Q: What does r²SCAN give for AuPd2CuSn2 (P3m1)?
A: The volume per atom is 17.0 A^3/atom.

Task: estimate the PET-MAD-S 1.6 (machine-learned potential) result for orthorhombic K2PbAs2 (Ibam, No. 72).
Answer: volume per atom 35.8 A^3/atom

Task: estimate the r2SCAN+rVV10 result for trigonal HfVS3Te (P3m1, No. 156) (biaxial ε_∥ = +1.5%, (0001) plane).
Answer: volume per atom 23.1 A^3/atom

Q: What does HSE give for tetragonal Sr4Zr3O10 (I4/mmm, No. 139) (+1% [100] uniaxial strain)?
A: The volume per atom is 14.8 A^3/atom.

Q: What does r²SCAN give for monoclinic Co3NiAl2 (Cm, No. 8) (biaxial ε_∥ = +0.8%, (100) plane)?
A: The volume per atom is 11.8 A^3/atom.

Task: estimate the PET-OMAD-S (machine-learned potential) result for triclinic Ga3BPAs2Sb (P1, No. 1).
Answer: volume per atom 20.6 A^3/atom

Q: What does r²SCAN give for monoclinic Ta2Nb7 (C2/m, No. 12)?
A: The volume per atom is 18.0 A^3/atom.

Q: What does Stillinger-Weber (force field) give for Hg2Cd3S4Te (R3m) (+2.25% biaxial strain in the (10-10) plane)?
A: The volume per atom is 27.1 A^3/atom.

Q: What does GGA-PBEsol give for triclinic BaSrCaPbSe4 (P1, No. 1) (remark: doubtful: it relaxed to a cell whose proportions differ from the given one's by over 8%)?
A: The volume per atom is 29.8 A^3/atom.

Q: What does HSE03 give for tetragonal Ba4Zn6TlCdSn8 (I-42m, No. 121)?
A: The volume per atom is 27.2 A^3/atom.

Task: estimate the r2SCAN+rVV10 result for SnZn2SeS2 (C2/m).
Answer: volume per atom 21.7 A^3/atom

Q: What does GGA-PBEsol give for In3GaPAs3 (P3m1) (+1.5% biaxial strain in the (0001) plane)?
A: The volume per atom is 26.7 A^3/atom.

Q: What does SevenNet-l3i5 (machine-learned potential) give for monoclinic Ca2LaYCu2Se6 (Pm, No. 6)?
A: The volume per atom is 25.4 A^3/atom.

Task: estimate the PET-OMAD-S (machine-learned potential) result for monoclinic Hf5TiRh8In2 (P2/m, No. 10) (biaxial ε_∥ = -1.2%, (100) plane).
Answer: volume per atom 16.3 A^3/atom

Task: estimate the r²SCAN result for rhombohedral Cs3MoO3H3 (R3, No. 146).
Answer: volume per atom 20.5 A^3/atom

Q: What does MACE-MPA-0 (machine-learned potential) give for Ta2CrFeRu2 (C2/m) (+3% uniaxial strain along [100])?
A: The volume per atom is 14.7 A^3/atom.

Q: What does HISS+SOC give for NbIr3 (P63/mmc)?
A: The volume per atom is 14.5 A^3/atom.
When NbIr3 (Pm-3m) is measured, the volume is 14.75 Å³/atom (diffraction).

Q: What does r²SCAN give for tetragonal HfTa2Si2 (P4/mbm, No. 127)?
A: The volume per atom is 16.2 A^3/atom.

Task: estimate the r²SCAN result for tetragonal Au5Zn3 (P4/mmm, No. 123) (at 20 GPa).
Answer: volume per atom 14.5 A^3/atom

Task: estimate the r²SCAN result for orthorhombic InGaSTe (Ima2, No. 46) (at 6 GPa).
Answer: volume per atom 23.5 A^3/atom

Q: What does PET-OMat-S (machine-learned potential) give for orthorhombic V2Al5Fe (Cmmm, No. 65) (at 5 GPa)?
A: The volume per atom is 13.7 A^3/atom.

Task: estimate the SevenNet-0 (machine-learned potential) result for hexagonal Mo2AlN (P63/mmc, No. 194) (remark: doubtful: it relaxed to a cell whose proportions differ from the given one's by over 8%).
Answer: volume per atom 12.8 A^3/atom

Task: estimate the r2SCAN+rVV10 result for hexagonal SrAg3Al2 (P6/mmm, No. 191) (-3% [0001] uniaxial strain).
Answer: volume per atom 20.3 A^3/atom

Q: What does GGA-PBEsol give for PbIr2S6 (P-31m)?
A: The volume per atom is 20.1 A^3/atom.

Task: estimate the r²SCAN result for rhombohedral Ba2CdB2O6 (R-3m, No. 166).
Answer: volume per atom 13.6 A^3/atom

Task: estimate the GFN1-xTB (tight binding) result for hexagonal WSSe (P-6m2, No. 187) (biaxial ε_∥ = +0.5%, (0001) plane) (remark: doubtful: it relaxed to a cell whose proportions differ from the given one's by over 8%).
Answer: volume per atom 18.0 A^3/atom

Q: What does HSE06+D3 give for Kr (P63/mmc)?
A: The volume per atom is 55.6 A^3/atom.

Q: What does PET-OMAD-S (machine-learned potential) give for rhombohedral Ag6AsPS6 (R3, No. 146)?
A: The volume per atom is 20.2 A^3/atom.

Q: What does rigid-ion Morse (force field) give for CoSnO3 (R-3)?
A: The volume per atom is 11.5 A^3/atom.

Q: What does r²SCAN give for tetragonal WCo2Zn (P4/mmm, No. 123)?
A: The volume per atom is 12.1 A^3/atom.

Task: estimate the r²SCAN result for tetragonal CaLaZn (I4mm, No. 107) (+0.8% [100] uniaxial strain).
Answer: volume per atom 30.8 A^3/atom

Task: estimate the r2SCAN+D3(BJ) result for trigonal Hf3S4SeTe (P3m1, No. 156).
Answer: volume per atom 23.9 A^3/atom